Calculated properties

Task: estimate the PBE+D3(BJ) result for LiCH₃S₃ (No. 33) (remark: doubtful).
Answer: mean electron mass 6.59 m_e

In experiments on unstrained SiO2 (P6222), the volume is 13.23 Å³/atom (diffraction).
Task: estimate the MACE-MPA-0 (machine-learned potential) result for beta-quartz SiO₂ (ε_biax = +0.75% in the (10-10) plane).
Answer: volume 14.1 Å³/atom

Task: estimate the PBEsol result for GeSi₂O₆ (No. 21) (ε_biax = -0.5% in the (001) plane) (remark: doubtful).
Answer: hole mass (harmonic mean over directions) 2.872 m_e

Q: What does PBE+D3(BJ) give for YScCl₆ (No. 146)?
A: The volume is 27.5 Å³/atom.